Simulation summary

crystal  space group  case  functional  remark  result  experimental value
PbCdCs2H6  Fm-3m  -  PET-MAD-S 1.6 (machine-learned potential)  -  wavenumber of the lowest-lying optical phonon at the Brillouin zone centre (negative if imaginary) 67.82 cm⁻¹  -
SnGeSi2O8  P1  +0.8% uniaxial strain parallel to [001]  rigid-ion Morse (force field)  -  E_strained − E_unstrained 0.489 meV/atom; applied uniaxial stress (σ > 0 for tension) 1.090 GPa  -
FeCoSeTe  -  sheet  PBE  doubtful  E_form -0.18 eV per atom  -
Na3InO2  Pmmm  -  HSEsol  -  calculated VBM–CBM gap 0.00 eV  -
GeSi3C3Sn  R3m  +1% axial strain along [1-100] at fixed cross-section  PBEsol  -  mean nearest-neighbor separation 1.985 Å; minimum first-shell distance around Sn 2.107 Å; maximum distance from Sn to its first-shell neighbors 2.232 Å  -
BaPbNb2O6  P4/mmm  -  PBE  -  E_form -2.41 eV per atom  -
CuLi2ClBr2  P3m1  -  PBE  doubtful  hole conductivity effective mass (directional harmonic mean) 2.152 m_0  -
ZnMg6O7  R-3m  (11-20)-plane biaxial strain: +0.5%  PBE  -  electron effective mass 0.42 m_0  -
Ga2NiLa  Cmmm  -  r²SCAN  -  density of states within about 0.2 eV of the Fermi energy 0.648 states/eV per atom  -
Sr2RuNbO6  P4/mmm  +2% biaxial strain in the (001) plane  MACE-MPA-0 (machine-learned potential)  -  atomic volume 13.6 A^3/atom  -
AlScIn2N4  R3m  -  PET-OMat-S (machine-learned potential)  -  elastic stiffness c44 95.81 GPa; νH 0.264; longitudinal sound speed in the polycrystalline material 7.096 km s⁻¹; polycrystalline transverse sound velocity 4.021 km s⁻¹; Debye temperature from elastic constants 589.7 K  -
LiI  P63mc  -  vdW-DF-cx  -  atomic volume 33.7 A^3/atom  LiI (Fm-3m): volume = 27.00 Å³/atom (diffraction)
HfZr2O6  C2  -  PBE0@PBE  -  calculated minimum direct band gap 6.947 eV  -
TiSiCSn  Pmm2  -  rev-vdW-DF2  -  density of states within about 0.2 eV of the Fermi energy 0.734 states/eV per atom; avg. Fermi velocity vF 2.410 10⁵ m/s; spin polarisation near the Fermi level 5.85 %; maximum local spin moment 0.684 μB  -
Ta2O5  Cmmm  -0.5% biaxial strain in the (001) plane  mBJ  doubtful  hole conductivity effective mass (directional harmonic mean) 2.748 m_0  -
Pt4ZrSr  F-43m  -  PBEsol  -  atomic volume 18.2 A^3/atom  -